Simulation summary

Tl2Au3Te2 (#12) | r2SCAN+rVV10 | formation energy -0.15 eV per atom
FeMgLiF6 (#7) | r2SCAN+U | largest atomic moment 4.04 μB | magnetisation 0.00 T | lead of parallel spins over the best other order -38 meV per magnetic atom
OsNiW (#40), (100) surface plane, no spin | r2SCAN | surface energy 2.86 J/m²
MgLi4P2 (#166) | r2SCAN | formation energy -0.77 eV per atom
LaBaKI6 (#163) | r2SCAN | volume 51.2 Å³ per atom
Fe4N3 (#221) | r2SCAN | largest atomic moment 3.08 μB | magnetisation 2.22 T | size of the spin polarisation at Fermi level 30 % | lead of parallel spins over the best other order 7.3 meV per magnetic atom
Be4OF6 (P21) | r2SCAN | density 2.64 g/cm³ | energy above competing phases 37 meV/atom | cohesive energy 5.49 eV/atom
Ta2Re2Co3 (P6/mmm) | r2SCAN | formation energy -0.09 eV per atom
LiAlSeBr2 (Cc) | DD-RSH-CAM with spin-orbit coupling | calculated band gap 5.96 eV
Zn3Cs2S4 (#68) | HSE06 | formation energy -1.11 eV per atom
TaK2Cl6 (#139) | r2SCAN+rVV10 | volume 26.2 Å³ per atom [observed: TaK2Cl6 (Fm-3m): volume = 27.72 Å³/atom (293 K, diffraction)]
Tl2NaCl3 (#139) | r2SCAN+rVV10 | calculated band gap 3.18 eV